Computed values

According to DFT-PBE, MgSiO₃ [C2/m] (+0.75% uniaxial strain along [010]) has a first-shell O bond distance (max.) of 1.720 angstrom and an average transverse strain of -0.219 %.

According to MACE-MPA-0 (machine-learned potential), CrZrCN [P4/mmm] has a C44 of 126.9 GPa, a Hill-averaged Poisson ratio of 0.225, a polycrystalline longitudinal sound velocity of 7.992 km s⁻¹, a transverse elastic wave velocity in the polycrystal of 4.760 km s⁻¹ and a θD^el of 712.7 K.

According to DFT-PBE, ordered In₀.₁₂₅Ga₀.₈₇₅P₀.₆₂₅As₀.₃₇₅ [Cm] (+2% uniaxial strain along [010], other dimensions held) has an electron band mass of 0.05 mₑ.

At the DFT (r2SCAN) level, Ta₂VMoC₂ [P3m1] shows a density of states within about 0.2 eV of the Fermi energy of 0.417 states/eV per atom.

According to PET-MAD-S 1.6 (machine-learned potential), Na₂SnAs₂ [Ibam] has a formation energy per atom of -0.41 eV/atom.

According to DFT (r2SCAN), LiCuTi₄S₈ [F-43m] (+1% uniaxial strain along [111]) has a cell volume per atom of 18.2 A^3/atom.

According to DFT-PBE, rock-salt VN [Fm-3m] has a compression modulus of 314 GPa. As measured, VN (B1, Fm-3m) has a bulk modulus of 268 GPa (film on MgO substrate).

At the HSE06@PBE level, ordered PbZr₀.₅Hf₀.₅O₃ [Pmm2] (-2% biaxial strain in the (001) plane) shows a calculated min. direct gap of 3.913 eV.

According to SevenNet-0 (machine-learned potential), MgCd2Zn5Se8 [P3m1] has a lowest zone-center optical phonon frequency (negative if imaginary) of 18.06 cm^-1.

At the PET-OMAD-S (machine-learned potential) level, AlTaO₄ [C2/m] (-3.6% biaxial strain in the (001) plane) shows a cell volume per atom of 11.2 A^3/atom. When unstrained AlTaO4 (C2/m) is measured, the volume is 11.73 Å³/atom (diffraction).

At the GW (G0W0@PBE) level, WO3 [Pm-3m] (-1% uniaxial strain along [110]) shows a calculated min. direct gap of 2.175 eV. Measurements on unstrained WO3 (P21/c) find a smallest direct gap of 3.5 eV (direct optical gap, photoelectrochemical).

At the DFT (LDA) level, InFe₃O₆ [R3] (+3% biaxial strain in the (0001) plane) shows a magnetization M of 0.50 μB per atom.

At the DFT (r2SCAN) level, KAgO [I4/mmm] shows a cell length a of 9.843 angstrom, a c lattice constant of 5.450 angstrom, a crystallographic density Dx of 4.100 g cm⁻³, an average nearest-neighbor distance ⟨dNN⟩ of 2.261 angstrom, a minimum distance from Ag to its nearest neighbors of 2.052 angstrom and a first-shell Ag bond distance (max.) of 2.052 angstrom. Measurements on KAgO (I4/mmm) find a = 9.925, c = 5.458 Å. Measurements on KAgO (tetragonal, I-4) find a density of 4.01 g/cm³ (directly measured density).

According to DFT-PBEsol, ReMoSSe3 [P3m1] has a magnetization M of 0.00 μB per atom.

According to DFT-PBEsol, KCNTe [Pbcm] has a cell volume per atom of 24.9 A^3/atom.

At the RPBE level, Ga₄SiO₈ [C2/m] (remark: doubtful: it includes the strain energy of another functional's geometry) shows a formation energy per atom of -1.72 eV/atom.

At the PW91 level, TiSiO₄ [F-43m] (+1.2% shear strain between [110] and [001]) (remark: doubtful: it includes the strain energy of another functional's geometry) shows an E_strain of 0.226 meV atom⁻¹.

According to DFT-PBE, TiCr₆Ge₆ [P6/mmm] has a maximum local spin moment of 0.000 μ_B.

According to DFT (r2SCAN), ordered Ti₀.₅Zr₀.₅N [P4/mmm] has a density of states within about 0.2 eV of the Fermi energy of 0.413 states/eV per atom and an average vF of 7.393 10⁵ m/s.

At the SevenNet-l3i5 (machine-learned potential) level, SnHfS₃ [Pnma] (-1% uniaxial strain along [010]) shows a cell volume per atom of 25.1 A^3/atom. Experiment gives unstrained SnHfS3 (Pnma) a volume of 23.42 Å³/atom (diffraction).

According to DFT (r2SCAN), FeSbI [Pmn2₁] (remark: without LO-TO splitting) has a highest optical phonon frequency at Γ of 256 cm^-1.

At the PET-OMat-S (machine-learned potential) level, CoPt₃Ge₂Si₂ [Pm] shows a formation energy per atom of -0.50 eV/atom.

According to PET-MAD-S 1.6 (machine-learned potential), ordered In₀.₄Ga₀.₆As [R3m] (+1% biaxial strain in the (0001) plane) has an E_strain of 1.796 meV atom⁻¹ and an average in-plane stress (σxx + σyy)/2 (tensile > 0) of 1.182 GPa.

According to GLLB-SC, ordered LiTa₀.₅Nb₀.₅O₃ [R3] (+4.5% shear strain between [1-100] and [11-20]) has a calculated Eg of 5.95 eV.

According to DFT-PBEsol, Ba₂FeNbO₆ [P4/mmm] (+1.5% biaxial strain in the (001) plane) (remark: not the ground state) has a density of states within about 0.2 eV of the Fermi energy of 0.261 states/eV per atom, an electron spin polarization in an energy window around EF of -38.04 %, a maximum local spin moment of 3.421 μ_B, an E_strain of 4.611 meV atom⁻¹ and an average in-plane stress (σxx + σyy)/2 (tensile > 0) of 4.073 GPa.

According to DFT-PBEsol, ordered Sn₀.₂₅Ge₀.₂₅Si₀.₅O₂ [Cmm2] (+3.6% uniaxial strain along [100]) has a first-shell Si bond distance (max.) of 1.917 angstrom.

At the RPBE level, CsCl-type CoSi [Pm-3m] shows a density of states within about 0.2 eV of the Fermi energy of 0.785 states/eV per atom, an average vF of 2.517 10⁵ m/s, an electron spin polarization in an energy window around EF of -58.59 %, a C11 of 183.0 GPa, a C12 of 195.8 GPa and a C44 of 65.94 GPa.

At the PBE+SOC level, a sheet of ZnGeCl6 (on the lattice of CdGeCl6) shows a CBM depth below vacuum of 5.01 eV.

At the LAK level, CdIn [P-6m2] (remark: doubtful: it includes the strain energy of another functional's geometry) shows a formation energy per atom of 0.05 eV/atom.

At the PET-OMat-S (machine-learned potential) level, Sr₂GaAl₂Ge [Pmm2] shows a shear modulus (VRH average) of 35.50 GPa and an isotropic Young's modulus in the Voigt–Reuss–Hill (VRH) scheme of 83.99 GPa.

At the DFT (r2SCAN) level, TaWMo₂P₄ [Pmm2] (+1.6% biaxial strain in the (001) plane) shows a cell length a of 3.262 angstrom, a b lattice parameter of 3.306 angstrom, a c lattice constant of 11.18 angstrom, a crystallographic density Dx of 9.372 g cm⁻³, an average nearest-neighbor distance ⟨dNN⟩ of 2.483 angstrom and a minimum distance from Mo to its nearest neighbors of 2.470 angstrom.

At the rigid-ion Morse (force field) level, ZrSiO4 [I41/amd] (+0.75% biaxial strain in the (001) plane) shows an E_strain of 2.090 meV atom⁻¹ and an average in-plane stress (σxx + σyy)/2 (tensile > 0) of 4.031 GPa.